Calculated properties

Formula & Symmetry & Case & Functional & Remark & V/N [Å3/atom] & lab value \\
\hline
cubic perovskite KNiF3 & Pm-3m & - & SevenNet-l3i5 (machine-learned potential) & - & 14 & - \\
rock-salt InN & Fm-3m & - & SCAN & - & 13 & InN (P63mc): volume = 15.39 Å³/atom (diffraction) \\
Lu3Ni2Sn2 & Pbcm & - & PBE & - & 21 & - \\
rhombohedral Ge₉C & R3m, No. 160 & - & GFN1-xTB (tight binding) & - & 22 & - \\
cubic Hf₃N₄ (trihafnium tetranitride) & I4̄3d, No. 220 & - & PBEsol & - & 15 & - \\
monoclinic TaNb₂VO₁₀ & Pm, No. 6 & -0.75% biaxial strain in the (001) plane & PET-OMat-S+D3(BJ) (machine-learned potential) & - & 14 & - \\
tetragonal Sr₂TiSnO₆ & P4/mmm, No. 123 & - & PBEsol & - & 13 & - \\
orthorhombic VWCN & Pmm2, No. 25 & - & SevenNet-l3i5 (machine-learned potential) & - & 10 & - \\
rhombohedral LaGaSe₃ & R3c, No. 161 & - & PET-OMAD-S (machine-learned potential) & doubtful: it relaxed to a cell whose proportions differ from the given one's by over 8% & 28 & - \\
monoclinic indium(II) selenide & - & - & r2SCAN+D3(BJ)-ATM & doubtful: it relaxed to a cell whose proportions differ from the given one's by over 8% & 27 & - \\
trigonal CdHgS₂ & P3m1, No. 156 & - & r2SCAN & - & 26 & - \\
orthorhombic In₂Ga₄AlSb₇ & Imm2, No. 44 & - & PET-OMat-S+D3(BJ) (machine-learned potential) & - & 31 & - \\
rhombohedral Hf₅CP₄ & R3̄m, No. 166 & - & PBEsol & - & 16 & - \\
cubic MnAuSb & F4̄3m, No. 216 & - & PBE & not the ground state & 22 & volume = 21.58 Å³/atom (diffraction) \\
cubic strontium hafnium oxide & Pm3̄m, No. 221 & - & r2SCAN & - & 14 & - \\
hawleyite (cadmium monosulfide) & - & - & r2SCAN & - & 25 & volume = 24.81 Å³/atom (diffraction) \\